Simulation summary

Task: estimate the HSE06 result for SbF₃ (space group No. 62).
Answer: theoretical E_gap 5.81 eV
In experiments on SbF3 (Ama2), the optical gap is 4.3 eV (UV-vis-NIR absorption edge).

Q: What does r2SCANh give for BaSb2O6 (space group P-31m)?
A: The theoretical E_gap is 4.75 eV.

Q: What does HSE06 give for GeS (space group No. 160)?
A: The theoretical E_gap is 0.62 eV.
In experiments on GeS (Pnma), the band gap is 1.59 eV (single crystal, room-temperature absorption).

Q: What does HSE06 give for BiAgP₂Se₆ (space group No. 163)?
A: The theoretical E_gap is 2.01 eV.
When BiAgP2Se6 (R-3) is measured, the band gap is 1.6 eV (an indirect gap, at 20 K, by optical transmission, on a thin flake).

Task: estimate the HSE06 result for CdLiCsSe₂ (space group No. 119).
Answer: theoretical E_gap 2.63 eV

Task: estimate the PBE0 result for BaBiF5 (space group R3m).
Answer: theoretical E_gap 7.51 eV

Task: estimate the HSE06 result for Rh2TeBr5 (space group P-1).
Answer: theoretical E_gap 1.76 eV

Task: estimate the r2SCAN result for Rb₂As₄O₇ (space group No. 5).
Answer: theoretical E_gap 4.02 eV

Task: estimate the DD-r2SCANH with spin-orbit coupling result for PaOBr3 (space group C2/m).
Answer: theoretical E_gap 3.82 eV

Q: What does r2SCAN give for Ga₃Os (space group No. 136)?
A: The theoretical E_gap is 0.88 eV.

Task: estimate the r2SCAN+rVV10 result for ScLiRb₂I₆ (space group No. 225).
Answer: theoretical E_gap 2.40 eV

Q: What does PBE give for CuLuS₂ (space group No. 62)?
A: The theoretical E_gap is 1.64 eV.

Q: What does HSE06 give for CoCl2 (space group Imma)?
A: The theoretical E_gap is 3.85 eV.
Measurements on CoCl2 (R-3m) find an optical gap of 3.35 eV (single crystal, charge-transfer absorption edge).

Q: What does HSE06 give for cubic perovskite BiBaO₃?
A: The theoretical E_gap is 0.00 eV.

Q: What does r2SCAN+U give for Li6Mn3Sn5O16 (space group P2/m)?
A: The theoretical E_gap is 1.26 eV.

Q: What does r2SCAN give for AgPbBiFe2S6 (space group Imm2)?
A: The theoretical E_gap is 0.70 eV.

Task: estimate the HSE06 result for Ag₃F₈ (space group No. 2).
Answer: theoretical E_gap 2.10 eV

Task: estimate the HSE06 result for ZnMg₂S₃ (space group No. 12).
Answer: theoretical E_gap 2.69 eV

Task: estimate the HSEsol result for AgBe2BS4 (space group I-42m).
Answer: theoretical E_gap 3.10 eV

Q: What does an optimally tuned hybrid with spin-orbit coupling give for Na2ZrF6 (space group P-31m)?
A: The theoretical E_gap is 13.00 eV.

Task: estimate the HSEsol result for RbSb (space group No. 19).
Answer: theoretical E_gap 1.10 eV
As measured, RbSb (P212121) has a band gap of 0.88 eV.

Q: What does an optimally tuned hybrid with spin-orbit coupling give for TaLa₂LiO₆ (space group No. 12)?
A: The theoretical E_gap is 6.11 eV.

Q: What does HSE06 give for HgSr₂P₂ (space group No. 139)?
A: The theoretical E_gap is 0.83 eV.

Q: What does HSE06 give for InNaS₂ (space group No. 8)?
A: The theoretical E_gap is 1.30 eV.
As measured, InNaS2 (R-3m) has a band gap of 2.3 eV.